PbTe (lead telluride) (No. 221) by r²SCAN+SOC -> average volume per atom 31.5 Å^3/atom [measured: PbTe (Fm-3m): volume 33.61 Å³/atom (298 K, diffraction)]
Lu4SnSiS2 (I-4m2) by SevenNet-0 (machine-learned potential) -> average volume per atom 22.8 Å^3/atom
C4H10N4S2 (P-1), at 4 GPa by HSE06+D3 -> average volume per atom 8.4 Å^3/atom
Zr4PSe5 (No. 12) by PET-OMat-S (machine-learned potential) -> average volume per atom 23.3 Å^3/atom
RhCu7 (Fm-3m), +2% biaxial strain in the (001) plane by r²SCAN+rVV10 -> average volume per atom 11.8 Å^3/atom
intermetallic Hf7Mn2 (No. 12) by r2SCAN meta-GGA -> average volume per atom 19.3 Å^3/atom
tetradymite (Bi2Te2S) by BEEF-vdW -> average volume per atom 34.2 Å^3/atom [measured: volume 32.29 Å³/atom (diffraction)]
ordered Ga0.625Al0.375As (No. 160), +1% uniaxial strain along [11-20] by PET-MAD-S 1.6 (machine-learned potential) -> average volume per atom 23.0 Å^3/atom